Calculated properties

formula, space group, case, theory, remark, result, experimental value
CuCs2As, Cmcm, -, PBEsol, -, transverse elastic wave velocity in the polycrystal 1.075 km/s; Debye temperature (elastic) 111.9 K, -
BiNi, Cmcm, -, HSE06, doubtful: it includes the strain energy of another functional's geometry, formation energy per atom 0.03 eV/atom, "BiNi (hexagonal, P63/mmc): formation enthalpy -7.7 kJ/mol (298 K)"
MoTi3C4, R-3m, "(11-20) facet, slab thickness = 6.1 Å", HSEsol, -, vacuum work function 3.80 eV, -
WBi2O6, P42/mnm, "neutral Bi vacancy (V_Bi), 36-atom cell, chemical potentials of the pure elements", r2SCAN+D3(BJ), -, E_form 4.74 eV, -
La5BaS8, I-4, "neutral antisite Ba on the La sublattice (Ba_La) (site 1 of 2), cell size N_atoms = 28", PBEsol, -, D(E) averaged from about 0.4 eV below to about 0.4 eV above EF 0.515 states/eV per atom, -
RhNaF6, Fm-3m, "(001) facet, slab thickness = 8.3 Å", LDA, -, vacuum work function 8.02 eV, -
BiCaO2I, I4mm, "Y-for-Ca substitution (Y_Ca), 1 of 5 replaced", PBEsol, -, substitution energy -0.37 eV, -
CuCo4Ta, F-43m, "Li-for-Cu substitution (Li_Cu), 1 of 4 replaced", PBEsol, -, substitution energy 0.14 eV, -
Ir6Al2B, Fm-3m, "(111) surface, 9.1 Å film", rMS-RPBEl, -, vacuum work function 5.34 eV, -
Sn3AuSb2, I4/mmm, "Mg-for-Sn substitution (Mg_Sn) (next to 4 Au and 2 Sb), 1 of 15 replaced", r²SCAN, -, substitution energy -0.45 eV, -
CdSbO2Cl, P21/m, "(010) facet, slab thickness = 10.0 Å", HISS+SOC, doubtful: it includes the strain energy of another functional's geometry, surface formation energy 0.51 J m-2, -
Pd2PtMg3, P4/mmm, "(110) facet, slab thickness = 12.7 Å", PBEsol, -, surface formation energy 1.44 J m-2, -
Bi2HgSn2, P-1, "(001) facet, slab thickness = 5.7 Å", PBEsol, doubtful, D(E) averaged from about 0.2 eV below to about 0.2 eV above EF 0.708 states/eV per atom, -
NiAs-type PdTe, -, -, r²SCAN, -, volume per atom 21.7 Å^3/atom, volume 21.17 Å³/atom (diffraction)
MgNi4O8, R-3m, -, optPBE-vdW, not the ground state, largest local spin magnetic moment μ_spin 1.520 Bohr magnetons, -
Pt8Al21, I41/a, "Ga substituting for Pt (10-fold site), 1 in 16", r2SCAN+SOC, -, D(E) averaged from about 0.4 eV below to about 0.4 eV above EF 0.207 states/eV per atom, -
Bi2CaS4, R-3m, "freestanding sheet, layer count 1", HSE06+D3, -, ionization potential 7.00 eV, -
chalcopyrite SnZnAs2, -, "Ga-for-Zn substitution (Ga_Zn), 1 of 8 replaced", r²SCAN, -, a 5.895 Å; c-axis lattice parameter 11.78 Å; average distance from the impurity site to the 4 nearest atoms 2.484 Å; change in average atomic volume 1.108 %, -
RuTaBaAs2, I-4m2, "Sb-for-As substitution (Sb_As), 1 of 10 replaced", r2SCAN+SOC, doubtful: it includes the strain energy of another functional's geometry, substitution energy 1.00 eV, -
Al6Zn2Sr, P4/mmm, "Ca-for-Sr substitution (Ca_Sr), 1 of 4 replaced", r2SCAN+SOC, doubtful, D(E) averaged from about 0.4 eV below to about 0.4 eV above EF 0.376 states/eV per atom, -
AlB2P3, Pmm2, "neutral Al vacancy, 48-atom cell, from the pure elements", HSE06, doubtful: it includes the strain energy of another functional's geometry, E_form 2.80 eV, -
CrMo5W2N8, P3m1, -, rMGGAC, -, D(E) averaged from about 0.4 eV below to about 0.4 eV above EF 0.444 states/eV per atom, -
RuRh2Pt, I4/mmm, "(100) surface, 5.7 Å film", LDA, -, vacuum work function 5.24 eV, -
InBaLiCl6, P312, "neutral O interstitial (O_i), 27-atom cell, chemical potentials of the pure elements", r2SCAN+D3(BJ)-ATM, -, E_form 0.77 eV, -
Mo2ZnMgN4, P-3m1, "C-for-N substitution (C_N) (next to 3 Mg and 3 Mo), 1 of 16 replaced", r²SCAN, -, a 2.912 Å; c-axis lattice parameter 10.82 Å; average distance from the impurity site to the 6 nearest atoms 2.161 Å; change in average atomic volume 0.861 %, -
Al3Ga2N2P3, P1, "neutral P vacancy (V_P) (site 1 of 3), 30-atom cell, chemical potentials of the pure elements", PBEsol, doubtful, E_form 2.78 eV, -
AlAu4, I4/m, "(100) facet, slab thickness = 10.8 Å", HSE06, doubtful: it includes the strain energy of another functional's geometry, surface formation energy 1.01 J m-2, -
ZnMg3Ca2, P63/mmc, "(10-10) facet, slab thickness = 5.3 Å", HSE06, -, calculated bandgap energy 0.00 eV, -
Sc2S2Se, Immm, "(100) surface, 3.7 Å film", HSE06, -, mean distance to the closest neighbouring atom 2.401 Å; slab thickness d between the centres of the outermost atoms 2.727 Å; minimum atomic pair distance r_min 2.387 Å, -
CsCl-type AlNi, -, "Ru-for-Ni substitution (Ru_Ni), 1 of 16 replaced", optB88-vdW, doubtful: it includes the strain energy of another functional's geometry, substitution energy -0.04 eV, -
RuMgAs, Pnma, "neutral As self-interstitial (As_i), cell size N_atoms = 24", HSE06, -, D(E) averaged from about 0.4 eV below to about 0.4 eV above EF 0.247 states/eV per atom, -
HgNa4P2, R-3m, "(11-20) facet, slab thickness = 12.4 Å", PBEsol, -, EA 2.92 eV, -